DFT results

According to PBE+D3(BJ), Ge3Si (10-10) (P6_3mc) (10.2 Å layer with hydrogen surface passivation) has an E_vac − E_CBM of 3.60 eV.
According to DFT (LDA), CdZn4Te5 (11-20) (R3m) (thickness t = 6.5 Å) has an E_vac − E_CBM of 3.58 eV.
At the DFT (LDA) level, an isolated sheet of 1T-HfS2 (P-3m1) (thickness of 3 layers) shows an E_vac − E_CBM of 5.63 eV.
According to r²SCAN+D4, an isolated sheet of Sb2Se3 (Pnma) (thickness of 2 layers) has an E_vac − E_CBM of 4.19 eV. Experiment gives Sb2Se3 (Pnma) an electron affinity of 4.15 eV.
According to PBE+D3(BJ), an isolated sheet of PbSnI6 (R3) (layer count 1) has an E_vac − E_CBM of 5.36 eV.
According to DFT (PBE), AlN (110) (Fm-3m) (thickness t = 5.7 Å) has an E_vac − E_CBM of 3.81 eV. In experiments on AlN (phase not stated), the electron affinity is 1.9 eV (clean surface, approximate).
According to DFT (PBEsol), CSi3 (11-20) (P3m1) (thickness t = 8.4 Å) has an E_vac − E_CBM of 4.60 eV.
At the DFT (LDA) level, trirutile Li2TiF6 (001) (thickness t = 13.4 Å) shows an E_vac − E_CBM of 3.64 eV.
At the r²SCAN+D4 level, hexagonal CdTe (11-20) (P6_3mc) (thickness t = 9.2 Å) shows an E_vac − E_CBM of 3.48 eV. When CdTe (F-43m) is measured, the electron affinity is 4.28 eV.
According to DFT (PBE), Ge2STe (010) (Cm) (thickness t = 8.1 Å) has an E_vac − E_CBM of 4.00 eV.
According to PBE+D4, the (11-20) surface of GaAlAs2 (P3m1) (6.0 Å film) has an E_vac − E_CBM of 4.52 eV.
At the HSE06@PBE level, t-HfO2 (100) (thickness t = 3.5 Å) shows an E_vac − E_CBM of 1.60 eV. Experimentally, HfO2 (phase not stated) has an electron affinity of 2.7 eV.
At the DFT (LDA) level, a sheet of Sb2Se2Te (R3m) (3 layers) (remark: doubtful) shows an E_vac − E_CBM of 4.56 eV.
At the DFT (PBEsol) level, the (100) surface of ScGaN2 (Pmn21) (6.7 Å film) shows an E_vac − E_CBM of 2.20 eV.
At the DFT (PBEsol) level, wurtzite InP (10-10) (P6_3mc) (thickness t = 14.4 Å) shows an E_vac − E_CBM of 4.21 eV. Measurements on InP (cubic, F-43m) find an electron affinity of 4.4 eV.
According to DFT (LDA), N-phase NaNbO3 (11-20) (thickness t = 5.4 Å) has an E_vac − E_CBM of 2.56 eV.